Calculated properties

SrGaB₂O₆ [R3̄, rhombohedral], (0001)-plane biaxial strain: -0.5% / GGA-PBEsol / minimum optical phonon frequency ω_min at the Γ point (imaginary modes negative): 121.9 cm-1
ordered AlP₀.₇₅As₀.₂₅ [P3m1, trigonal] / rSCAN / calculated smallest direct gap: 2.500 eV
Hg₃BeSe₂Te₂ [R3m, rhombohedral] / BLYP (remark: doubtful: it includes the strain energy of another functional's geometry) / E_form: 0.0 eV/atom
BeZn₃Te₄ [P4̄3m, cubic] / HSE06 / calculated smallest direct gap: 2.714 eV
pyrite-type GeN₂, at 5 gigapascals / GGA-PBEsol (remark: without LO-TO splitting) / maximum zone-center phonon frequency (no LO-TO splitting): 1013 cm-1
Ba₂CaB₂Te₂Se₄ [P1̄, triclinic] / SevenNet-0+D3(BJ) (machine-learned potential) / bulk modulus K: 29 GPa
gallium monotelluride [Fmm2, orthorhombic], constrained to the AlTe lattice / r2SCAN+D3(BJ) / calculated smallest direct gap: 1.309 eV; vs lab value: GaTe (P63/mmc): smallest direct gap = 1.45 eV (film, optical transmission)
Ta3C2As [P63/mmc] / r2SCAN+D3(BJ) / average volume per atom: 13 Å³ per atom
RbPtF₆ [R3̄m, rhombohedral] / GGA-PBEsol (remark: without LO-TO splitting) / maximum zone-center phonon frequency (no LO-TO splitting): 619 cm-1; vs lab value: RbPtF6 (R-3): highest zone-centre phonon = 639 cm⁻¹ (powder, 295 K, Raman)
YHfInGa [F4̄3m, cubic] / r²SCAN / average volume per atom: 22 Å³ per atom
MgSc₂CSb [P4/mmm, tetragonal] / r²SCAN / resistivity ρ at 300 K: 37 micro-ohm cm
Ga2S2Se [Cc], -3% biaxial strain in the (001) plane, other dimensions held / HSE06 (remark: without LO-TO splitting) / maximum zone-center phonon frequency (no LO-TO splitting): 409 cm-1
Sr₂La₂Ag₂Se₅S [C2/m, monoclinic] / LDA / calculated band gap: 0.9 eV
Al8AsN7 [F-43m] / GGA-PBEsol / ΔE_mix vs. F4̄3m AlAs and F4̄3m AlN: 246.0 meV per atom / polycrystalline Poisson's ratio ν (Hill average): 0.274 / empirical-model Hv: 13.52 GPa / longitudinal acoustic velocity (polycrystalline average): 9.155 km s⁻¹ / shear sound speed (polycrystalline): 5.109 km s⁻¹ / Debye temperature from elastic wave velocities: 744.6 K
BaAg₂SnS₃Se [P1, triclinic] / GGA-PBEsol / average volume per atom: 25 Å³ per atom
Al₂Ga₂Sb₃As [P3m1, trigonal] / GGA-PBEsol / minimum optical phonon frequency ω_min at the Γ point (imaginary modes negative): 36.38 cm-1
CoFe₈ [I4/mmm, tetragonal] / EAM (force field) (remark: without LO-TO splitting) / maximum zone-center phonon frequency (no LO-TO splitting): 238 cm-1
V₅Au [Cmmm, orthorhombic] / GGA-PBEsol (remark: without LO-TO splitting) / maximum zone-center phonon frequency (no LO-TO splitting): 293 cm-1
zircon-type lanthanum orthovanadate, +1% uniaxial deformation along [001] / GGA-PBEsol (remark: without LO-TO splitting) / maximum zone-center phonon frequency (no LO-TO splitting): 867 cm-1; vs lab value: unstrained LaVO4 (P21/c): highest zone-centre phonon = 882 cm⁻¹ (single crystal, polarized Raman)
Nb2TiC3 [Immm] / PET-MAD-S 1.6 (machine-learned potential) / bulk modulus K: 250 GPa
La₃GaO [Pm3̄m, cubic] / HSE06 / minimum optical phonon frequency ω_min at the Γ point (imaginary modes negative): 76.16 cm-1
Ba₂SrTi₃O₉ [P3m1, trigonal] / MACE-MPA-0 (machine-learned potential) / average volume per atom: 13 Å³ per atom
anti-CdCl2-type yttrium hypocarbide / GGA-PBEsol (remark: without LO-TO splitting) / maximum zone-center phonon frequency (no LO-TO splitting): 396 cm-1
2H delafossite silver aluminium oxide, +0.75% uniaxial deformation along [11̄00] / GGA-PBEsol / average volume per atom: 11 Å³ per atom; vs lab value: unstrained AgAlO2 (P63/mmc): volume = 11.09 Å³/atom (diffraction)